First-principles data

Formula  Space group  Case  Functional  Remark  Result  measured
TcAgF6  R-3  -  r2SCAN  -  density of states within about 0.2 eV of the Fermi level 1.743 states/eV per atom; shear modulus (Hill average) 7.46 GPa; Young's modulus (Hill average) 19.93 GPa; elastic constant C11 29.84 GPa; elastic constant C12 12.47 GPa; elastic constant C13 16.89 GPa  -
palladium copper germanide Pd3Cu2Ge  Cmmm  -3% strain along the [010] axis, no transverse cell relaxation  HSE06  -  density of states within about 0.2 eV of the Fermi level 0.195 states/eV per atom; energy relative to the unstrained cell 9.222 meV/atom; uniaxial stress, positive in tension -7.281 GPa  -
TiMoSe3Te  P3m1  -  r2SCAN+rVV10  without LO-TO splitting  highest zone-center phonon frequency 325 cm⁻¹  -
Sn3Ge4S3Se4  R3m  -  BEEF-vdW  doubtful: it relaxed to a cell whose proportions differ from the given one's by over 8%  volume 26 Å³ per atom  -
palladium silicide Pd2Si3  P63/mmc  -  rMS-RPBEl  -  formation energy -0.3 eV per atom  -
CaLa2PtAl3Ge2  Amm2  -  HSE06  -  formation energy -0.9 eV per atom  -
galena (PbS)  -  under biaxial strain of -2% in the (111) plane  PBEsol  without LO-TO splitting  highest zone-center phonon frequency 89 cm⁻¹  unstrained PbS (Fm-3m): highest zone-centre phonon = 65 cm⁻¹ (at 300 K)
N  P63/mmc  -  r2SCAN+D3(BJ)  doubtful: two programs disagree under rev-vdW-DF2  volume 20 Å³ per atom  -
LaAgAs  P-6m2  -  PBEsol  without LO-TO splitting  highest zone-center phonon frequency 211 cm⁻¹  -
Ru7Al2 intermetallic  P-3m1  -  PET-OMat-S (machine-learned potential)  without LO-TO splitting  highest zone-center phonon frequency 365 cm⁻¹  -
B1 TaC  -  +1.5% [110] uniaxial strain  HSEsol  -  volume 11 Å³ per atom  unstrained TaC (Fm-3m): volume = 11.04 Å³/atom (diffraction)
Ba2AuP  R3m  -  PBEsol  doubtful  hole mass (harmonic mean over directions) 1.931 m_e  -
calcium zinc molybdenum oxide CaZnMo2O8  I-4  -  DD-RSH-CAM  -  calculated band gap 5.1 eV  -
Cd3Zn3SeTe5  P3m1  +3% strain along the [0001] axis, no transverse cell relaxation  r2SCANh  -  calculated smallest direct gap 1.137 eV  -
lanthanum osmium silicide LaOsSi3  I4mm  under biaxial strain of -2% in the (001) plane  r2SCAN  -  strain normal to the (001) plane 1.424 %  -
ZnIn4N4S  R3m  under biaxial strain of -1% in the (0001) plane  PBEsol  -  energy relative to the unstrained cell 2.520 meV/atom; mean in-plane stress, positive in tension -2.525 GPa  -
Co2PtNiAlSi  I212121  -  PBEsol  -  bulk modulus 179 GPa  -
Nb2Mn3Sn intermetallic  R-3m  at the lattice parameters of Nb2Mn3Ge  r2SCAN  -  density of states within about 0.2 eV of the Fermi level 0.823 states/eV per atom; spin polarisation near the Fermi level -6.20 %; largest spin moment on one atom 2.067 μB  -
aluminum gallium sulfide AlGa3S4  C2  -  EV93  -  hole mass (harmonic mean over directions) 0.759 m_e  -
CuAsS2  Pnma  -  r2SCAN  -  calculated smallest direct gap 0.446 eV  -
lutetium scandium niobium oxide LuScNb2O8  I-4m2  -  LDA  -  mean electron effective mass 0.99 electron masses  -
niobium arsenide NbAs  I41md  under biaxial strain of +1% in the (110) plane  LDA  -  volume 17 Å³ per atom  unstrained NbAs (I41md): volume = 17.39 Å³/atom (diffraction)
InSnSb  P63mc  +2.4% uniaxial strain along [0001]  PBEsol  without LO-TO splitting  highest zone-center phonon frequency 135 cm⁻¹  -
AlB2P2As  Imm2  under biaxial strain of +1% in the (100) plane  HSE06  -  calculated band gap 0.9 eV  -